{"compound": "orthorhombic Cs₂Se₂S", "space_group": "Pmc2₁", "method": "r²SCAN", "compression modulus [GPa]": 11}
{"compound": "tetragonal niobium vanadium lead telluride (Nb₂VPb₅Te₂)", "space_group": "P4/mmm", "method": "r2SCAN+rVV10", "ΔHf [eV/atom]": -0.14}
{"compound": "Cd4BeSe5", "space_group": "I-4", "system": "(210) surface", "method": "r2SCAN+rVV10", "ionisation energy [eV]": 6.00}
{"compound": "orthorhombic ordered K₀.₅Li₅.₅BP₃O₈", "space_group": "Imm2", "method": "r2SCAN with independent particles and HSE06's gap", "spread in the absorption edge across light polarizations [eV]": 0.32, "electronic contribution to the relative permittivity at the independent-particle level": 3.55, "maximum theoretical power conversion efficiency (PCE) of a solar absorber layer 500 nm thick [%]": 27.5, "abs. coeff. (589 nm) [per μm]": 7.77}
{"compound": "rhombohedral La-Tc-Ni compound La₂Tc₃Ni", "space_group": "R3̄m", "method": "r²SCAN", "net magnetization [μB per atom]": 0.00}
{"compound": "PdPt2S3", "space_group": "P42/mmc", "system": "temperature: 300", "method": "Boltzmann equation in r2SCAN", "κl,avg at T = 300 K (r²SCAN) [W/(m·K)]": 41.3, "smallest eigenvalue of the κL tensor at 300 K (r2SCAN-BTE) [W/(m·K)]": 24.72, "anisotropy factor κ_lat(max)/κ_lat(min) at T = 300 K from the BTE with the r2SCAN meta-GGA": 2.01, "mean ratio of phonon line width to phonon frequency at 300 K (DFT-BTE, r2SCAN) [%]": 0.30, "coherence fraction κC/(κP + κC) at 300 K from r2SCAN BTE calculations [%]": 0.00}
{"compound": "tetragonal calcium zinc fluoride (CaZnF₄)", "space_group": "I4₁/a", "expt.": "volume = 13.00 Å³/atom (diffraction)", "method": "r²SCAN", "volume per atom [Å³ per atom]": 12.7}
{"compound": "tetragonal MgCs₂H₂F₂", "space_group": "I4/mmm", "method": "HSE06", "calculated band gap [eV]": 4.65}
{"compound": "IrIn3", "space_group": "P42/mnm", "method": "r2SCAN+rVV10", "volume per atom [Å³ per atom]": 22.2}
{"compound": "monoclinic hafnium oxide (HfO₂)", "space_group": "C2/m", "expt.": "HfO2 (P21/c): volume = 11.53 Å³/atom (diffraction)", "method": "PBE0", "volume per atom [Å³ per atom]": 14.5}
{"compound": "orthorhombic copper zinc manganese telluride (CuZn₁₀Mn₁₃Te₂₄)", "space_group": "C222", "method": "a learned potential, quasi-harmonic to first order, on a structure that the potential relaxed and DFT didn't", "αc (300 K, MLIP) [×10⁻⁶ K⁻¹]": 6.4}
{"compound": "orthorhombic Th-Cu-Sn compound ThCu₅Sn(103) surface", "space_group": "Pnma", "method": "r2SCAN+rVV10", "work function Φ [eV]": 3.92}